Within PET-MAD, harmonic, on a structure that the potential relaxed and DFT didn't, monoclinic ZrSnSiO6 in C2/m, No. 12 is found to have a lowest Γ-point optical phonon frequency from a machine-learned potential (negative if imaginary) of 45 cm⁻¹, an ω_max(Γ) (MLIP, no LO-TO splitting) of 1067 cm⁻¹, a minimum phonon frequency over cell-doubling q-points with a machine-learned interatomic potential (negative values denote imaginary frequencies) of 22 cm⁻¹, an imaginary soft-mode frequency from an ML potential (most negative value, 0 if none) of 0 cm⁻¹, a highest phonon frequency from a machine-learned interatomic potential of 1069 cm⁻¹ and a first moment of the normalised phonon DOS from a machine-learned potential of 438 cm⁻¹.
V4Ni2C in Fd-3m was studied in DFT-r2SCAN, where its ρ equals 6.90 g/cc, its energy relative to the most stable decomposition products equals -13 meV/atom, its cohesion energy equals 5.46 eV per atom and its D(EF) equals 0.44 per eV per atom.
Within DFT-r2SCAN, tetragonal Sr5Ru3 in I4/mcm, No. 140 is found to have a ρ of 5.00 g/cc, a cohesion energy of 3.06 eV per atom and a D(EF) of 0.98 per eV per atom.
Within DFT-PBEsol, V9Cr3Ni4 in P-42m is found to have a bulk modulus B0 of 214 GPa.
Within DFT-r2SCAN, the (10-13) face of hexagonal MnFe5 in P63mc, No. 186 is found to have a surface energy γ of 1.99 J/m².
The (10-11) surface of Li2HgO2 in R-3m was studied in DFT-r2SCAN, where its ionization potential equals 5.14 eV.
Within DFT-r2SCAN, trigonal YAg3PdO4 in P3, No. 143 is found to have a magnetic moment per atom of 0.00 μB/atom.
Within DFT-r2SCAN, tetragonal Sr2ZnO2(SeO4) in I4/mcm, No. 140 is found to have a magnetic moment per atom of 0.00 μB/atom.
tetragonal MgFeAs in P4/nmm, No. 129 was studied in DFT-r2SCAN, where its bulk modulus B0 equals 93 GPa.
Ni2Ge in P63/mmc was studied in DFT-r2SCAN, where its V/N equals 11.5 Å³/atom.
Within DFT-HSE06, Li3PO4 in P-43n is found to have a calculated Eg (direct) of 7.49 eV. Experimentally, Li3PO4 (Pnma) has an optical gap of 8.16 eV (single crystal, 293 K, optical absorption edge at K = 100 cm-1).
Within DFT-r2SCAN, tetragonal AcMn2Si2 in I4/mmm, No. 139 is found to have a V/N of 19.7 Å³/atom.
The (011) surface of NaTcO(AsO4) in Pnma was studied in DFT-r2SCAN, where its surface energy γ equals 0.54 J/m².
The (201) face of tetragonal V4MnFe3 in P-4m2, No. 115 was studied in DFT-r2SCAN, where its surface energy γ equals 2.56 J/m².
Within DFT-r2SCAN, orthorhombic NaMg4 in Pbcm, No. 57 is found to have a magnetic moment per atom of 0.00 μB/atom.
Within r2SCAN+rVV10, (AsF3)(BF3) in R3 is found to have a V/N of 13.9 Å³/atom.